Calculated properties

tetragonal barium tungstate was studied in HSE06, where its calculated E_gap equals 6.30 eV.
NbO2 (niobium dioxide) [No. 14] was studied in HSE06, where its calculated E_gap equals 1.16 eV. Experimentally, NbO2 (I41/a) has a band gap of 0.88 eV.
Within HSE06, BaCa2MgSi2O8 [No. 147] is found to have a calculated E_gap of 7.01 eV.
Within r2SCAN, Mg2Zn3SeS4 [Cm] is found to have a calculated E_gap of 2.82 eV.
half-Heusler ScNiSb [F-43m] was studied in r2SCAN+rVV10, where its calculated E_gap equals 0.35 eV. In experiments on it, the band gap is 0.38 eV (Arrhenius fit of resistivity).
the magnesium zinc sulfide Mg4ZnS5 [No. 160] was studied in HSE06, where its calculated E_gap equals 3.92 eV.
the bismuth platinum telluride BiPt2Te3 [No. 156] was studied in r2SCAN+rVV10, where its calculated E_gap equals 0.00 eV.
La2Sc2Si2O [I4/mmm] was studied in PBEsol, where its calculated E_gap equals 0.00 eV.
the Rh-Pd compound Rh7Pd [No. 225] was studied in r2SCAN, where its calculated E_gap equals 0.00 eV.
the magnesium tantalum nitride Mg2TaN3 [No. 36] was studied in G0W0 with spin-orbit coupling, where its calculated E_gap equals 4.61 eV.
Ba2YInTe5 [Cmc21] was studied in HSE06, where its calculated E_gap equals 1.45 eV. When Ba2YInTe5 (Cmc21) is measured, the band gap is 1.36 eV (powder, diffuse reflectance).
the silver cadmium gallium telluride AgCdGaTe3 [No. 20] was studied in HSE06, where its calculated E_gap equals 1.22 eV.
Al3Se4 [P-43m] was studied in r2SCAN+rVV10, where its calculated E_gap equals 0.00 eV.
stannite-type Cu2CdSiTe4 was studied in HSE06+D3, where its calculated E_gap equals 1.42 eV.
Within DD-RSH-CAM with spin-orbit coupling, CuInSeS [No. 24] is found to have a calculated E_gap of 1.29 eV. In experiments on CuInSeS (alloy, I-42d), the band gap is 1.2 eV.
Ca2CoIrO6 [P21/c] was studied in HSE06, where its calculated E_gap equals 0.97 eV.